DFT results

r2SCAN meta-GGA predicts that klockmannite CuSe has a cohesion energy of 3.39 eV per atom. When it is measured, the cohesive energy is 603 kJ/mol (heats of formation).

revPBE predicts that triclinic CuO4W (remark: it relaxed far from the starting structure) has a Cu spin moment of 0.57 Bohr magnetons. Experimentally, it has an ordered moment of 0.67 μB (for Cu).

rVV10 gives Ti2AlC MAX phase [P63/mmc] a compressional wave velocity vp of 8.52 km/s, a transverse sound velocity of 5.34 km/s and a Debye characteristic temperature of 725 K. Experiment gives it a longitudinal speed of sound of 8.525 km/s (polycrystal, ultrasonic speeds of sound), a transverse speed of sound of 5.423 km/s (polycrystal, resonant ultrasound spectroscopy) and a Debye temperature of 746 K (211 MAX phase, calorimetric).

GGA-PBEsol gives β-Ti3Au [Pm-3n] a formation energy from the elements of -0.4 eV per atom.

revTPSS predicts that FeSi-type MnSi has a magnetic moment of 0.5 Bohr magnetons per atom. Experiment gives it a saturation moment per atom of 0.2 μB (magnetization measurement).

BEEF-vdW gives NaCl-type BrRb a compressional wave velocity vp of 2.59 km/s, a transverse sound velocity of 1.45 km/s and a Debye characteristic temperature of 131 K. As measured, it has a longitudinal speed of sound of 2.59 km/s (at 298 K), a transverse speed of sound of 1.37 km/s (B1, polycrystal) and a Debye temperature of 130 K (298 K, from elastic constants).

DFT-LDA predicts that hemimorphite (Zn4Si2O7(OH)2·H2O) has a volume of 11 A^3/atom. In the lab, it shows a volume of 11.53 Å³/atom (diffraction).

HSE06 with spin-orbit coupling gives tetragonal Br5CsPb2 (based on the r²SCAN-rVV10 crystal structure) a calculated band-gap energy of 3.3 eV. In the lab, Br5CsPb2 (I4/mcm) shows an optical gap of 3.8 eV (powder, diffuse reflectance onset).

GGA-PBEsol predicts that Fe4P12Pr [Im-3] has a G (polycrystalline average) of 126 GPa, an aggregate Young's modulus of 304 GPa, a polycrystalline Poisson's ratio ν of 0.209, an elastic stiffness coefficient c11 of 355 GPa, an elastic stiffness coefficient c12 of 83.9 GPa and an elastic stiffness coefficient c13 of 83.9 GPa.

r2SCAN+D3 predicts that D03 Fe3Si has a G (polycrystalline average) of 60.1 GPa, an aggregate Young's modulus of 162 GPa, a polycrystalline Poisson's ratio ν of 0.351, an elastic stiffness coefficient c11 of 200 GPa, an elastic stiffness coefficient c12 of 172 GPa and an elastic stiffness coefficient c13 of 172 GPa. Experiment gives it a shear modulus of 88 GPa (experimental value quoted from Rausch and Kayser), a Young's modulus of 200 GPa (polycrystal, 293 K, flexural resonance), a C11 of 232 GPa (single crystal, 293 K, ultrasonic) and a C12 of 156 GPa (single crystal, 293 K, ultrasonic).

revPBE predicts that alpha-MnMoO4 has a Mn spin moment of 4.06 Bohr magnetons.

PBE0 gives chalcopyrite As2CdSn an elastic stiffness coefficient c33 of 78.9 GPa, an elastic stiffness coefficient c44 of 37.6 GPa and an elastic stiffness coefficient c66 of 35.9 GPa.